First-principles data

Within PBEsol+U, α-quartz germanium dioxide is found to have a cell volume per atom of 13.5 Å^3/atom. When GeO2 (P3121) is measured, the volume is 13.53 Å³/atom (diffraction). Within PBEsol, NbMoN2 (P-6m2) is found to have a cell volume per atom of 10.3 Å^3/atom. Mg2Zn3CdO6 (Cm) was studied in PBEsol, where its cell volume per atom equals 12.5 Å^3/atom. Cd₃HgZnTe₅ (Cm, monoclinic) was studied in Stillinger-Weber (force field), where its cell volume per atom equals 32.7 Å^3/atom. ordered AlP₀.₅Sb₀.₅ (Pmm2, orthorhombic) was studied in PBE, where its cell volume per atom equals 25.5 Å^3/atom. Within PBEsol, rhombohedral antimony (R3̄m, rhombohedral) is found to have a cell volume per atom of 29.8 Å^3/atom. Experiment gives it a volume of 29.96 Å³/atom (4 K, diffraction). zinc-blende ZnS (F4̄3m, cubic) was studied in PBE, where its cell volume per atom equals 20.2 Å^3/atom. In experiments on ZnS (F-43m), the volume is 19.84 Å³/atom (diffraction). Within PET-OMat-S+D3(BJ) (machine-learned potential), In₂Sb₂SeTe₅ (P1, triclinic) is found to have a cell volume per atom of 29.8 Å^3/atom. FeB-type zirconium monosilicide was studied in SevenNet-0 (machine-learned potential), where its cell volume per atom equals 17.8 Å^3/atom. Experimentally, it has a volume of 17.41 Å³/atom (diffraction). Within optB88-vdW, Hf₃SnSe₈ (P3̄m1, trigonal) is found to have a cell volume per atom of 26.3 Å^3/atom. Within PET-OMAD-S (machine-learned potential), SiGe7 (R3) is found to have a cell volume per atom of 20.4 Å^3/atom. Within PBE, Al2PAs (Cm) is found to have a cell volume per atom of 22.2 Å^3/atom. Ca2MgPbGe2 (P-4m2) was studied in r²SCAN, where its cell volume per atom equals 27.9 Å^3/atom. Within PBE, Ba2TiO4 (I4/mmm) is found to have a cell volume per atom of 15.7 Å^3/atom. As measured, Ba2TiO4 (P21/c) has a volume of 17.65 Å³/atom (diffraction). CrB-type CaSi (Cmcm) was studied in PET-OMat-S (machine-learned potential), where its cell volume per atom equals 23.8 Å^3/atom. Measurements on it find a volume of 24.22 Å³/atom (diffraction). Within PBE, Sr₂SnRuO₆ (I4/m, tetragonal) (remark: not the ground state) is found to have a cell volume per atom of 13.2 Å^3/atom. Hf₆ZrMoN₄ (Imm2, orthorhombic) was studied in PBE, where its cell volume per atom equals 15.1 Å^3/atom. Rb₄PCl (Pmn2₁, orthorhombic) was studied in PET-OMat-S (machine-learned potential), where its cell volume per atom equals 42.9 Å^3/atom. 2H-tungsten ditelluride was studied in optB88-vdW, where its cell volume per atom equals 27.3 Å^3/atom. luzonite-type In₀.₂₅Ga₀.₇₅N was studied in GFN1-xTB (tight binding), where its cell volume per atom equals 13.8 Å^3/atom. SrH₂ (strontium hydride) (Fm3̄m, cubic) was studied in PBE, where its cell volume per atom equals 16.9 Å^3/atom. In the lab, SrH2 (Pnma) shows a volume of 14.93 Å³/atom (293 K, diffraction). Within PET-OMat-S (machine-learned potential), Suzuki phase Na₆MnCl₈ is found to have a cell volume per atom of 24.2 Å^3/atom. Measurements on it find a volume of 23.59 Å³/atom (diffraction). Bi₂Se₃ (bismuth selenide) (Pnma, orthorhombic) was studied in PBEsol, where its cell volume per atom equals 27.4 Å^3/atom. Measurements on it find a volume of 28.11 Å³/atom (diffraction). Nb₆CN₂ (P312, trigonal) was studied in PBE, where its cell volume per atom equals 13.9 Å^3/atom.